W3Mo2 [Fmmm], -3% biaxial strain in the (001) plane
functional: DFT-PBEsol
density of states within about 0.2 eV of the Fermi level: 0.529 states/eV per atom
mean in-plane stress, positive in tension: -18.47 GPa

Ga₃B₃N₅As [P3m1, no. 156], at p = 0.5 GPa
functional: DFT (LDA)
density of states within about 0.4 eV of the Fermi level: 0.118 states/eV per atom

Ni₂InSb [Immm, no. 71], at p = 8 GPa
functional: PET-OMat-S (machine-learned potential)
remark: without LO-TO splitting
top optical phonon: 165 cm-1

ZrHf2MoSi8 [C222], on the lattice of ZrTi2MoSi8
functional: DFT-PBE
mean distance to the nearest neighbour: 2.544 Å
mean distance from the Hf site to its 14 nearest neighbours: 2.867 Å

LiCo₂VO₆ [C2/m, no. 12]
functional: DFT (r2SCAN)
largest spin moment on one atom: 0.000 μB

ZrPtS₂Se₂ [Pm, no. 6]
functional: PBE+D3(BJ)
mean electron mass: 0.51 m_e

ordered Hf₀.₅Zr₀.₅SeTe, 2D slab
functional: DFT-PBE
remark: doubtful
density of states within about 0.2 eV of the Fermi level: 0.176 states/eV per atom

Co₃Cu₅ [P2/m, no. 10]
functional: revTPSS
net moment: 0.6 μB/atom

Ti₂NbAlC₂ [P3m1, no. 156], at p = 12 GPa
functional: SevenNet-0 (machine-learned potential)
volume: 12 Å³/atom

KYCu₂O₄ [Amm2, no. 38]
functional: SevenNet-0 (machine-learned potential)
volume: 14 Å³/atom

Pb3HfNb2O9 [Cmmm], +2% biaxial strain in the (100) plane, other dimensions held
functional: DFT (LDA)
computed band gap: 0.0 eV

BeZnSe₂ [P3m1, no. 156]
functional: DFT-PBE
lowest optical phonon at the zone centre (negative if imaginary): 71.41 cm⁻¹
mean electronic relative permittivity: 6.487

FeNbO₄ [Cmmm, no. 65]
functional: DFT-PBE
remark: not the ground state
largest spin moment on one atom: 4.534 μB

Pt₂TiCu₉ [P4/mmm, no. 123]
functional: MACE-MPA-0 (machine-learned potential)
remark: without LO-TO splitting
top optical phonon: 232 cm-1

Ga₄Sn₃Pb [I4̄2m, no. 121], at p = 1 GPa
functional: DFT-PBEsol
change in volume: -1.795 %

Pb₂ZrSnO₆ [Pmm2, no. 25], under uniaxial strain of -1.5% in the [100] direction
functional: HSE06@PBE
computed smallest direct gap: 3.959 eV

CrFePt₂Ni₄ [Pmmm, no. 47]
functional: DFT (LDA)
volume: 12 Å³/atom

FeWN₂ [P6̄m2, no. 187]
functional: DFT-PBEsol
lattice constant a: 2.841 Å
lattice constant c: 10.64 Å
density: 11.95 g/cm³
mean distance to the nearest neighbour: 2.110 Å

Tl₂SrPbI₆ [C2/m, no. 12], -1.5% (001) biaxial strain
functional: DFT (r2SCAN)
volume: 42 Å³/atom

WSe₂, 2D slab
functional: r2SCAN+rVV10
computed smallest direct gap: 1.688 eV

Mn₂Au [I4/mmm, no. 139]
functional: DFT-PBEsol
remark: not the ground state; without LO-TO splitting
top optical phonon: 272 cm-1

TiCoNiSi₆ [P3m1, no. 156], under uniaxial strain of -1% in the [11̄00] direction
functional: SevenNet-0 (machine-learned potential)
volume: 14 Å³/atom

Ru₂Ir₅Co₅ [P3m1, no. 156], -2.25% (0001) biaxial strain
functional: DFT (r2SCAN)
remark: doubtful
energy relative to the unstrained cell: 27.21 meV/atom
mean in-plane stress, positive in tension: -15.93 GPa

Pb₆SnSe₇ [I4/mmm, no. 139], +2% strain along the [001] axis, no transverse cell relaxation
functional: DFT-PBE
energy relative to the unstrained cell: 3.929 meV/atom
uniaxial stress, positive in tension: 2.024 GPa

HfNb₅N₆ [R32, no. 155]
functional: PET-MAD-S 1.6 (machine-learned potential)
elastic constant C44: 175.2 GPa
Poisson's ratio (Hill average): 0.192
longitudinal speed of sound in a polycrystal: 7.145 km/s
transverse speed of sound in a polycrystal: 4.412 km/s
elastic Debye temperature: 655.2 K

ordered Sr₀.₅Ca₀.₅Zr₀.₅Ti₀.₅O₃ [P4̄2c, no. 112]
functional: DFT (LDA)
energy relative to the I-4 order: 15.62 meV/atom

MnNiS₂ [R3̄m, no. 166]
functional: DFT-PBE
remark: doubtful
computed band gap: 0.0 eV

ordered Ge₀.₅Si₀.₅O₂ [Cmmm, no. 65], +0.8% (001) biaxial strain
functional: rigid-ion Morse (force field)
lowest optical phonon at the zone centre (negative if imaginary): 199.3 cm⁻¹

TiC [P6₃mc, no. 186]
functional: DFT-PBE
volume: 12 Å³/atom
experimental value: TiC (Fm-3m): volume 10.13 Å³/atom (diffraction)

ordered Hf₀.₅Zr₀.₅SSe, 2D slab, strained -0.75% along both in-plane axes
functional: DFT-PBE
energy relative to the unstrained cell: 1.238 meV/atom
mean in-plane stress, positive in tension: -0.663 N/m

Zn₇S₅Se₂ [R3m, no. 160]
functional: Stillinger-Weber (force field)
volume: 21 Å³/atom

Zr4V4W3Re [C2/m]
functional: MS2
remark: doubtful: it includes the strain energy of another functional's geometry
energy of formation: -0.2 eV/atom